| Formula | Symmetry | Case | Theory | Remark | Result | expt. |
|---|---|---|---|---|---|---|
| Al2 Ca3 Te6 | No. 146 | -1% biaxial strain in the (0001) plane | PBEsol | - | strain-induced change in total energy 1.178 meV/atom; average in-plane normal stress (+ tensile, − compressive) -0.527 GPa | - |
| Mo1 Nb1 W4 | No. 12 | - | HSE06 | without LO-TO splitting | ω_max(Γ) 279 cm⁻¹ | - |
| Cd1 Li2 O4 Pb1 | No. 121 | - | TASK | - | average electron effective mass 0.31 m_e | - |
| K1 Nb1 O6 Y2 | No. 146 | - | MACE-MPA-0 (machine-learned potential) | - | E_form -3.09 eV atom⁻¹ | - |
| Ag2 Cl6 Zr1 | No. 148 | -2% biaxial strain in the (0001) plane | M08-SO | - | calculated energy band gap 6.86 eV | - |
| AgPt | P4/nmm | - | HSE06 | - | wavenumber of the lowest-lying optical phonon at the Brillouin zone centre (negative if imaginary) 76.54 cm⁻¹ | - |
| BaAu3Si | R3m | - | HSE06 | doubtful: the cell is unstable against strain in DFT | B0 77 GPa | - |
| CsRb2KS2 | P-4m2 | - | rSCAN | - | average electron effective mass 0.35 m_e | - |
| As1 B1 Si2 | No. 122 | -1.5% biaxial strain in the (001) plane | r²SCAN | - | volume 15.9 Å3/atom | - |
| CdMn2TiO6 | R3 | - | MACE-MPA-0 (machine-learned potential) | - | B0 154 GPa | - |
| In1 Pd2 Ti1 | No. 225 | - | HSE06 | - | density of states within about 0.2 eV of the Fermi energy 0.630 states/eV per atom; Fermi-surface average of vF 4.404 10⁵ m/s | - |
| Cd2 N4 Si1 Sn1 | No. 82 | on the lattice of Zn2SnSiN4 | PBEsol | - | calculated energy band gap 0.99 eV | - |
| Al3 As3 In1 P1 | No. 25 | -1% uniaxial strain along [010] | r2SCAN+D3(BJ)-ATM | - | volume 23.2 Å3/atom | - |
| As1 Ba4 Bi1 Cd2 Sb2 | No. 6 | - | PBEsol | - | E_form -0.83 eV atom⁻¹ | - |
| ordered HfSi₀.₇₅Ge₀.₂₅ | No. 6 | - | LDA | doubtful: it includes the strain energy of another functional's geometry | enthalpy of mixing ΔH_mix from the Pnma end members HfGe and HfSi 5.165 meV/atom | - |
| Ba1 Ca1 Ga4 O8 | No. 44 | at 20 GPa | r²SCAN | without LO-TO splitting | ω_max(Γ) 855 cm⁻¹ | - |
| ordered Hf₀.₇₅Zr₀.₂₅ | No. 187 | - | PBEsol | - | E_form 0.00 eV atom⁻¹ | - |
| Mn1 Ni4 Pd1 | No. 216 | - | HSE06 | - | density of states within about 0.2 eV of the Fermi energy 0.437 states/eV per atom; maximum site-projected spin moment 4.365 Bohr magnetons | - |
| NbAgCu4 | F-43m | - | HSE06 | - | B0 149 GPa | - |
| SrRu2S4O2 | C2 | - | MACE-MPA-0 (machine-learned potential) | doubtful: it relaxed to a cell whose proportions differ from the given one's by over 8%; without LO-TO splitting | ω_max(Γ) 434 cm⁻¹ | - |
| C1 Fe2 Ga2 Y1 | No. 123 | - | PET-OMat-S (machine-learned potential) | - | B0 150 GPa | - |
| WCdAl2 | I4/mmm | - | PBEsol | doubtful: it relaxed to a cell whose proportions differ from the given one's by over 8% | calculated energy band gap 0.00 eV | - |
| potassium metagallate (KGaO₂) | No. 164 | - | PBEsol+D3 | - | volume 12.0 Å3/atom | KGaO2 (Pbca): volume 15.07 Å³/atom (diffraction) |
| Cu1 Te2 Ti6 | No. 189 | - | PET-OMAD-S (machine-learned potential) | - | Voigt–Reuss–Hill shear modulus 58.14 GPa; E_Hill 150.5 GPa; elastic stiffness c11 211.4 GPa; elastic stiffness c12 80.97 GPa; elastic stiffness c13 92.06 GPa; elastic stiffness c33 154.6 GPa | - |